How well do first-principles methods describe AgH2As3O9 (P-1)?

Volume: calculated: r2SCAN+rVV10 11.54 Å³/atom; r2SCAN 11.89 Å³/atom | expt.: 11.83 Å³/atom (293 K, diffraction)